Simulation summary

At the WC level, ordered Hf0.25Ti0.25Zr0.5O2 (I-42m) shows a calculated minimum direct band gap of 3.599 eV.
At the PBE level, N4 Pb1 Si2 (Cc) shows a calculated minimum direct band gap of 0.967 eV.
According to PBE0@PBE, Ba1 Bi1 Cl1 O2 (Cmcm) (on the lattice of PbBiO2Cl) has a calculated minimum direct band gap of 5.364 eV. Experiment gives unstrained Ba1 Bi1 Cl1 O2 (Cmcm) a band gap of 3.71 eV (powder, UV-vis diffuse reflectance).
At the GW (G0W0 from PBE) level, Hf1 S4 Sn1 (Pc) shows a calculated minimum direct band gap of 0.839 eV.
According to HSE06@PBE, Ruddlesden-Popper Sr2ZrO4 (I4/mmm) (+2.4% biaxial strain in the (001) plane) has a calculated minimum direct band gap of 5.134 eV.
At the GW (G0W0 from PBE) level, I1 Na3 S1 (R3) (on the lattice of Ag3SI) shows a calculated minimum direct band gap of 4.718 eV.
At the HSE06@PBE level, Nb2 Pd3 Se8 (Pbam) (+2% biaxial strain in the (001) plane) shows a calculated minimum direct band gap of 1.232 eV.
At the r2SCAN+rVV10 level, Ge2 In2 O5 (P-3m1) shows a calculated minimum direct band gap of 0.640 eV.
At the GW (G0W0 from PBEsol) level, ordered In0.75Al0.25P (P-43m) (+2.4% biaxial strain in the (001) plane, other dimensions held) shows a calculated minimum direct band gap of 1.308 eV. In experiments on In0.75Al0.25P (alloy, P63mc), the band gap is 2.05 eV (nanostructure, 300 K, cathodoluminescence).
At the PBEsol level, InGaAl2N4 (P-6m2) (at 6 GPa) shows a calculated minimum direct band gap of 1.921 eV.
At the HSE06@PBE level, KLaZr2O6 (I-42m) (at 4.5 GPa) shows a calculated minimum direct band gap of 5.965 eV.
At the HSE06@PBE level, ordered LiTa0.5Nb0.5O3 (R-3) (+1.5% biaxial strain in the (0001) plane) shows a calculated minimum direct band gap of 4.769 eV.
At the HSE06@PBE level, KGaSe2 (I-42d) (+2.4% biaxial strain in the (001) plane, other dimensions held) shows a calculated minimum direct band gap of 2.400 eV.
At the rVV10 level, Ge1 S2 (Ibam) (-2.4% biaxial strain in the (001) plane) shows a calculated minimum direct band gap of 1.650 eV.
At the PBEsol level, C2 Hf1 Si1 (P3m1) (+1.5% shear strain between [1-100] and [0001]) shows a calculated minimum direct band gap of 1.131 eV.
According to rev-vdW-DF2, ordered Hf0.5Zr0.25Ti0.25O2 (C222) (+1.5% biaxial strain in the (001) plane) has a calculated minimum direct band gap of 3.040 eV.
At the revPBE+D3(BJ) level, S1 Se1 Te1 Zn3 (Cm) (-0.8% uniaxial strain along [010]) shows a calculated minimum direct band gap of 1.314 eV.
At the PBE level, ordered Sn0.25Si0.25Ge0.5O2 (P-1) (-0.5% biaxial strain in the (001) plane) shows a calculated minimum direct band gap of 1.528 eV.
At the PBE level, 4H-SiC (P63mc) (-1% biaxial strain in the (10-10) plane) shows a calculated minimum direct band gap of 3.317 eV. Experiment gives unstrained SiC (3C, F-43m) a smallest direct gap of 6.0 eV (298 K).
At the HSE06@PBE level, rock salt NaF shows a calculated minimum direct band gap of 8.243 eV. When it is measured, the band gap is 11.5 eV (approximate value).
At the HSE06 level, ordered Si0.5Sn0.5 (Imm2) shows a calculated minimum direct band gap of 0.452 eV.
According to PBE0@PBE, K1 La1 Mg1 O6 Te1 (F-43m) has a calculated minimum direct band gap of 4.813 eV.
At the HSE06@PBE level, H2 Mg1 (Pnma) shows a calculated minimum direct band gap of 4.392 eV.
At the PBEsol level, W3MoO12 (P4) (-2% biaxial strain in the (001) plane) shows a calculated minimum direct band gap of 0.897 eV.